First-principles data

Formula	Symmetry	Case	Functional	Result	experiment
KNaPbCl6	P-31c	-	r2SCAN+rVV10	computed E_g (direct) 2.19 eV	-
NbKSe₂	P6₃/mmc, hexagonal	without spin polarization	r²SCAN	computed E_g (direct) 1.20 eV	-
LuYCl6	P21/c	-	r2SCAN+rVV10	computed E_g (direct) 5.18 eV	-
thallium fluoride	P4/nmm, tetragonal	-	r2SCAN+rVV10	computed E_g (direct) 3.29 eV	-
iridium trifluoride	R-3c, rhombohedral	-	HSE06	computed E_g (direct) 3.35 eV	-
Cu₄Na₅O₉	C2/m, monoclinic	-	r²SCAN	computed E_g (direct) 1.17 eV	-
potassium iron(III) sulfate	C2/m, monoclinic	-	r2SCAN+U	computed E_g (direct) 2.55 eV	-
chalcopyrite copper aluminum disulfide	-	-	HSEsol	computed E_g (direct) 3.07 eV; mass density 3.54 g/cm3; E_compound − E_competing phases -79 meV atom⁻¹	band gap 3.5 eV (chalcopyrite, direct), density 3.45 g/cm³
Zn₂Na₂O₃	P2₁/c, monoclinic	-	PBE	computed E_g (direct) 1.07 eV	-
TiMgLi₂O₄	I4/mmm, tetragonal	-	HSE06	computed E_g (direct) 2.94 eV	-
Al₃ScC₂O₂	P3m1, trigonal	-	HSE06	computed E_g (direct) 2.36 eV	-
calcium tetrafluoroborate	P2₁, monoclinic	-	HSE06	computed E_g (direct) 10.80 eV	-
CdLi₄N₂	Immm, orthorhombic	-	HSE06	computed E_g (direct) 2.05 eV	-
InZn₄P	F-43m, cubic	-	HSE06	computed E_g (direct) 2.74 eV; mass density 1.88 g/cm3; E_compound − E_competing phases 405 meV atom⁻¹	-
tin(II) iodide	C2/m, monoclinic	-	HSE06	computed E_g (direct) 2.39 eV	SnI2 (layered 2H-PbI2 type (1T) monolayer, P-3m1): band gap 2.9 eV (monolayer, film, scanning tunnelling spectroscopy)
lithium indium oxide	I4₁/amd, tetragonal	-	HSE06	computed E_g (direct) 4.17 eV	-
KAgCdTe2	I-4m2	-	HSE06	computed E_g (direct) 1.73 eV	-
BaRaPo₂	R-3m, rhombohedral	-	HSE06	computed E_g (direct) 2.36 eV	-
AgSbTeO6	P312	-	HSE06	computed E_g (direct) 2.50 eV	-
SnCs₂O₂F₂	I4/mmm, tetragonal	-	HSE06	computed E_g (direct) 3.47 eV	-
RbNiSe₂H	Fmm2, orthorhombic	-	HSE06	computed E_g (direct) 1.42 eV	-
Cs2LaInI6	Fm-3m	-	HSEsol	computed E_g (direct) 2.90 eV; mass density 4.06 g/cm3; E_compound − E_competing phases 58 meV atom⁻¹	-
Au₃Cs₃Sb₂	R-3m, rhombohedral	-	HSE06	computed E_g (direct) 1.84 eV	-
RbScS₂O₈	P-3m1, trigonal	-	HSE06	computed E_g (direct) 6.22 eV	-